| compound | symmetry | case | theory | remark | result | lab value |
|---|---|---|---|---|---|---|
| La$_4$Ag$_3$Au | P4/mmm | under 2 GPa pressure | hybrid DFT (HSE06) | - | density of states within about 0.2 eV of the Fermi energy 0.598 states/eV per atom | - |
| Fe$_3$Sn$_2$ | R-3m | (0001) biaxial strain, ε = +1.5% | DFT (PBEsol) | - | strain component in the direction normal to (0001) -0.872 % | - |
| RuCo$_6$ | C2/m | +1% (100) biaxial strain, out-of-plane dimension fixed | MACE-MPA-0 (machine-learned potential) | - | ΔE vs. the undeformed cell 3.084 meV/atom; mean biaxial stress (tension positive) 4.217 GPa | - |
| NaInSe2 | I-42d | on the lattice of NaInS2 | DFT (PBEsol) | - | calculated smallest direct gap 1.656 eV | - |
| AgSbGa$_2$S$_5$ | - | 2D slab | PBEsol+D3(BJ) | doubtful | E$_{vac}$ − E$_F$ 3.87 eV | - |
| C$_4$Br$_4$S$_3$ | P-1 | constrained to the C$_4$Cl$_4$S$_3$ lattice | r2SCAN+D3(BJ) | - | Hill-averaged shear modulus G$_H$ 9.06 GPa; polycrystalline Young's modulus (Hill) 23.93 GPa; VRH Poisson's ratio 0.321 | - |
| MgGa$_2$Se$_3$Te | C2 | - | hybrid DFT (HSE06) | - | atomic volume 27.4 A^3/atom | - |
| Ni$_2$ZrSnO$_6$ | R3 | nonmagnetic calculation | SCAN | doubtful: it includes the strain energy of another functional's geometry | total energy minus that of the run with ferromagnetic starting moments 1504 meV per Ni atom | - |
| NbCo2Al | P4/mmm | - | DFT (PBEsol) | without LO-TO splitting | highest phonon wavenumber at q = 0 (without LO–TO splitting) 351 cm^-1 | - |
| C$_4$H$_{20}$B$_4$Cl$_2$N$_2$O$_6$ | P-1 | under 3 GPa pressure | optB86b-vdW | - | calculated band-gap energy 3.73 eV | - |
| CrMnCu6 | P4/mmm | - | PET-OMat-S (machine-learned potential) | not the ground state | K$_0$ 116 GPa | - |
| Zr$_2$CrMnCo$_2$ | Cmcm | - | hybrid DFT (HSE06) | doubtful: the cell isn't fully relaxed | density of states within about 0.4 eV of the Fermi energy 0.615 states/eV per atom; spin polarisation near the Fermi level -18.82 %; maximum spin magnetic moment on a single atom 3.895 μB | - |
| ScWN$_3$ | Pmc2$_1$ | - | DFT (PBEsol) | without LO-TO splitting | highest phonon wavenumber at q = 0 (without LO–TO splitting) 912 cm^-1 | - |
| Au4Pd4Ge | I4/mmm | - | MACE-MPA-0 (machine-learned potential) | - | K$_0$ 129 GPa | - |
| Cd4S3Se | Pm | +1.5% shear strain between [100] and [001] | Stillinger-Weber (force field) | - | ΔE vs. the undeformed cell 0.711 meV/atom; shear stress 0.565 GPa | - |
| C2HBr5 | Pnma | at 1.5 GPa | rVV10 | - | electron effective mass 1.19 m0 | - |
| Xe | Im-3m | under 0.5 GPa pressure | DFT (LDA) | - | calculated smallest direct gap 5.770 eV | Xe (Fm-3m) at ambient pressure: band gap = 9.28 eV (experimental value quoted from Haensel et al.) |
| Co$_2$NiPd | P4/nmm | - | DFT (LDA) | without LO-TO splitting | highest phonon wavenumber at q = 0 (without LO–TO splitting) 283 cm^-1 | - |
| Pd$_2$AgAuZn | Cmcm | - | hybrid DFT (HSE06) | - | formation enthalpy -0.42 eV per atom | - |
| NpFe2 | Fd-3m | - | DFT (r2SCAN) | doubtful: the run may have ended in a false, metastable or unconverged electronic or spin state | atomic volume 15.2 A^3/atom | volume = 15.19 Å³/atom (diffraction) |
| SrCaNI | P-6m2 | - | PET-OMat-S (machine-learned potential) | - | Debye temperature from elastic wave velocities 278.5 K | - |
| La$_2$NiVO$_6$ | R-3 | under 1.5 GPa pressure | DFT (r2SCAN) | doubtful: the run may have ended in a false, metastable or unconverged electronic or spin state | calculated band-gap energy 0.00 eV | - |
| Cs$_3$TaSe$_4$ | I-42m | - | hybrid DFT (HSE06) | - | calculated band-gap energy 3.14 eV | - |
| AuBGeS4 | I-4 | - | DFT (r2SCAN) | - | K$_0$ 64 GPa | - |
| Sr2IrInO6 | C2/m | +1.5% biaxial strain in the (001) plane | DFT (r2SCAN) | - | lattice parameter along the a axis 9.995 Å; b-axis lattice constant 5.753 Å; c-axis length 5.759 Å; D$_{calc}$ 7.169 g/cm^3; mean NN distance 2.099 Å; shortest In nearest-neighbour distance 2.146 Å | - |
| HfMo$_6$P$_4$ | P-6m2 | under 3 GPa pressure | HSEsol | - | calculated band-gap energy 0.00 eV | - |
| LaCdPS | R-3m | - | WC | - | calculated smallest direct gap 0.593 eV | - |
| Ba2Ag4InPb3 | P-4m2 | - | PET-OMAD-S (machine-learned potential) | - | atomic volume 27.2 A^3/atom | - |
| Ti$_5$NbRu$_6$ | Immm | - | PET-OMAD-S (machine-learned potential) | - | K$_0$ 212 GPa | - |
| LiMnAs | P4/nmm | - | DFT (LDA) | not the ground state | density of states within about 0.2 eV of the Fermi energy 0.534 states/eV per atom; spin polarisation near the Fermi level -49.26 %; maximum spin magnetic moment on a single atom 2.518 μB; MAE per atom (> 0 for easy axis) -0.132 meV/atom; uniaxial magnetocrystalline anisotropy constant K$_u$ (positive for easy axis) -1.589 MJ/m³; orbital contribution to the magnetic moment of the most magnetic element 0.034 μB | LiMnAs (tetragonal, antiferromagnetic, P4/nmm): ordered moment = 3.72 μB (for Mn, 1.6 K, neutron powder diffraction) |
| HgCd$_2$S$_2$Se | P3m1 | - | DFT (PBEsol) | - | D$_{calc}$ 6.014 g/cm^3; mean NN distance 2.553 Å; lattice parameter along the a axis 4.196 Å; c-axis length 10.29 Å; average nearest-neighbor distance at the 4-coordinate Cd site 2.556 Å | - |
| RuF2Cl2 | Cmmm, No. 65 | - | rVV10 | not the ground state | atomic volume 17.9 A^3/atom | - |